SevenNet-l3i5 (machine-learned potential) predicts that cobalt iridium nickel silicide (CoIrNi2Si4) (space group Pm) has a bulk modulus of 181 GPa. PET-MAD-S 1.6+D3(BJ) (machine-learned potential) gives ZrSiO4 (space group F-43m) a bulk modulus of 106 GPa. In experiments on ZrSiO4 (zircon, I41/amd), the bulk modulus is 227.98 GPa (single crystal, 298 K, adiabatic, Hill average from single-crystal elastic constants, ultrasonic pulse). SevenNet-0 (machine-learned potential) gives magnesium zinc tin oxide (MgZnSn2O6) (space group R3) a bulk modulus of 143 GPa. GGA-PBE predicts that cubic TiPbO3 (space group Pm-3m) has a bulk modulus of 173 GPa. Measurements on TiPbO3 (P4mm) find a bulk modulus of 81.56 GPa. PET-OMat-S (machine-learned potential) gives titanium molybdenum nitride (TiMoN2) (space group P-6) a bulk modulus of 276 GPa. GGA-PBE predicts that PbSnS2 (space group R-3m) has a bulk modulus of 53 GPa. PET-OMAD-S (machine-learned potential) predicts that niobium arsenide (NbAs) (space group I41md) has a bulk modulus of 155 GPa. Measurements on NbAs (I41md) find a bulk modulus of 179.6 GPa (tetragonal, powder, 300 K, high-pressure XRD). GGA-PBE gives ordered ZnSe0.5Te0.5 (space group P-4m2) a bulk modulus of 51 GPa. PET-OMat-S (machine-learned potential) gives Al3Fe3S4O4 (space group R3m) a bulk modulus of 109 GPa. CHGNet 0.3.0 (machine-learned potential) predicts that B2 NiAl (space group Pm-3m) (in the AlCu lattice) has a bulk modulus of 94 GPa. In the lab, unstrained NiAl (Pm-3m) shows a bulk modulus of 158 GPa. SevenNet-0 (machine-learned potential) gives strontium bismuth tantalum oxide (Sr2BiTaO6) (space group R-3) a bulk modulus of 128 GPa. LDA gives ZnHgSeTe (space group R3m) a bulk modulus of 56 GPa. MACE-MPA-0 (machine-learned potential) predicts that GdSeS (space group P4/nmm) has a bulk modulus of 81 GPa. PET-OMat-S (machine-learned potential) gives ordered InP0.5Sb0.5 (space group C222) a bulk modulus of 55 GPa. GFN1-xTB (tight binding) predicts that In3As2P (space group P3m1) has a bulk modulus of 57 GPa. LDA predicts that Ti2N2ClBr (space group Pmm2) has a bulk modulus of 64 GPa.